(101̄0) wurtzite Si₀.₅Ge₀.₅ surface (#186), d_slab = 10.2 Å, hydrogen termination | PBEsol | ionization potential (IP) 4.38 eV
chalcopyrite CuInSe2 (I-42d), (110) surface, 10.2 Å film | revPBE+D3 | ionization potential (IP) 4.87 eV; vs expt.: CuInSe2 (I-42d): ionisation energy 5.65 eV (single crystal, (011) face, photoelectron spectroscopy)
NaBiS2 (R-3m), (11-20) surface, 4.0 Å film | revPBE+D3(BJ) | ionization potential (IP) 4.78 eV
ordered GeS₀.₅Se₀.₅, sheet | HSE06@PBE | ionization potential (IP) 4.64 eV
O₂PbSn (#129), sheet, number of layers: 2 | HSE06@PBE | ionization potential (IP) 5.90 eV
(1 0 0) CsCuO surface (#63), 8.9 Å thick | PBEsol | ionization potential (IP) 2.40 eV
ferroelectric LiNbO3 (R3c), (11-20) surface, 10.3 Å film | PBEsol | ionization potential (IP) 6.99 eV
(1 1 0) H₆Na₂Pt surface (#225), 7.7 Å thick | PBEsol | ionization potential (IP) 6.12 eV
(0001) α-quartz O₂Si surface, 9.1 Å thick | vdW-DF-cx | ionization potential (IP) 8.48 eV; vs expt.: O2Si (amorphous): ionisation energy 9.4 eV
wurtzite ZnTe (P63mc), (10-10) surface, 11.3 Å film | HSE06@PBE | ionization potential (IP) 5.70 eV; vs expt.: ZnTe (F-43m): ionisation energy 5.79 eV
Hg₂O₄Si (#70), sheet, 1-layer | HSE06@PBE | ionization potential (IP) 7.98 eV
MoOS₃W, sheet | PBEsol+U (remark: doubtful) | ionization potential (IP) 5.87 eV
B₃NP₂ (#63), sheet, number of layers: 2 | LDA | ionization potential (IP) 4.68 eV
Sb2Se2Te (R3m), sheet, 2 layers | LDA (remark: doubtful) | ionization potential (IP) 5.52 eV
AuBr, sheet | AM05 | ionization potential (IP) 5.25 eV
(1 1 1) cuprite Cu₂O surface, 7.5 Å thick | PBEsol | ionization potential (IP) 4.94 eV; vs expt.: ionisation energy 5.78 eV ((111) face, 90 K, 6 eV laser photoemission)
(112̄0) ordered Ga₀.₅Al₀.₅P surface (#156), 7.7 Å thick | HSE06@PBE | ionization potential (IP) 6.15 eV
(1 0 0) ordered Hf₀.₅Zr₀.₅O₂ surface (#59), 5.3 Å thick | HSE06@PBE | ionization potential (IP) 5.68 eV
lautite (AsCuS), (1 0 0)-oriented surface, 5.6 Å thick | PBEsol | ionization potential (IP) 4.57 eV
InTe (#194), sheet, 1-layer | HSE06@PBE | ionization potential (IP) 5.76 eV
Sn2GeSSe5, sheet | PBEsol (remark: doubtful) | ionization potential (IP) 5.94 eV
(112̄0) ordered Cs₀.₅Rb₀.₅I surface (#166), 13.5 Å thick | PBE+D4 | ionization potential (IP) 5.14 eV
AlBN₂, silicon-on-boron substitution (Si_B) in a sheet, substituted fraction x = 1/8 | HSE06 | ionization potential (IP) 3.63 eV
ordered In₀.₅Ga₀.₅Se (#8), sheet, 1-layer | LDA (remark: doubtful) | ionization potential (IP) 6.07 eV